First-principles data

Cu3N (No. 221), Cr(Cu) defect, 8.33% Cr by HLE17 → theoretical max. energy gap near E_F 0.584 eV, theoretical energy gap between occupied and unoccupied states 0.584 eV [observed: undoped Cu3N (Pm-3m): band gap = 1.75 eV]
Cs2Li3GaO4 (Ibam), N substituting for O, 1 in 16 by DFT (PBEsol) (remark: doubtful) → theoretical max. energy gap near E_F 2.663 eV
LiRaFeF6 (P312), neutral F vacancy, 27-atom cell by DSH (remark: doubtful) → theoretical max. energy gap near E_F 5.238 eV
LiSb3O8 (No. 14), neutral O(i) defect, 48-atom cell by DFT (PBEsol) (remark: doubtful: the cell isn't fully relaxed) → theoretical max. energy gap near E_F 0.995 eV, theoretical energy gap between occupied and unoccupied states 0.995 eV
Hf2SSe3 (P2/m), Br substituting for S, 1 in 4 by HSE06+D3(BJ) → theoretical max. energy gap near E_F 1.023 eV, theoretical energy gap between occupied and unoccupied states 0.000 eV [observed: undoped Hf2SSe3 (alloy, P-3m1): band gap = 1.35 eV (300 K, optical absorption edge)]
MgAu2O4 (C2/c), neutral Au vacancy, 28-atom cell by hybrid DFT (HSE06) → theoretical max. energy gap near E_F 0.766 eV, theoretical energy gap between occupied and unoccupied states 0.766 eV, net spin magnetisation per cell 3 μ_B, highest spin magnetic moment among all atomic sites 0.804 μ_B
CdHg3Zn2Te6 (No. 6) by r2SCAN-L → theoretical max. energy gap near E_F 0.229 eV, theoretical energy gap between occupied and unoccupied states 0.229 eV
Hf3ZrS2Se6 (No. 156) by HSE06+D3(BJ) → theoretical max. energy gap near E_F 0.977 eV, theoretical energy gap between occupied and unoccupied states 0.977 eV